DFT results

Task: estimate the HSE06 hybrid DFT result for BrCaPSr in No. 160.
Answer: theoretical min. direct gap 2.591 eV

Q: What does DFT (PBEsol) give for C4CrTiV2 in No. 160 (with the lattice vectors of ZrV2CrC4)?
A: The electronic density of states near the Fermi level (within about 0.2 eV) is 0.587 states/eV per atom, the spin polarization near the Fermi level is 16.89 % and the highest spin moment of any atom is 1.401 μ_B.

Q: What does PET-OMAD-S (machine-learned potential) give for N3Zr4 in No. 65 ((001) plane strained biaxially by +1.2%)?
A: The ΔE vs. the undeformed cell is 4.289 meV per atom and the average in-plane stress (σxx + σyy)/2 (tensile > 0) is 4.139 GPa.

Task: estimate the MACE-MPA-0 (machine-learned potential) result for CrNiPd6 in No. 123 (remark: not the ground state).
Answer: bulk modulus K 155 GPa

Task: estimate the r2SCAN meta-GGA result for NaCl-type SbSc.
Answer: average volume per atom 25 Å3/atom
Experimentally, it has a volume of 25.14 Å³/atom (diffraction).

Q: What does DFT (PBEsol) give for CdCsFeH6Rb in No. 156?
A: The second-order elastic constant C33 is 137.8 GPa, the second-order elastic constant C44 is 6.21 GPa, the ν_VRH is 0.265, the isotropic aggregate VP is 3.154 km/s, the polycrystalline shear wave velocity is 1.784 km/s and the Debye temperature from elastic constants is 234.9 K.

Task: estimate the RPA@r2SCAN result for W2CrMo in P4/mmm.
Answer: formation energy from the elements 0.0 eV atom⁻¹

Task: estimate the PET-OMat-S (machine-learned potential) result for ordered Hf0.75Zr0.25Fe in No. 123.
Answer: average volume per atom 15 Å3/atom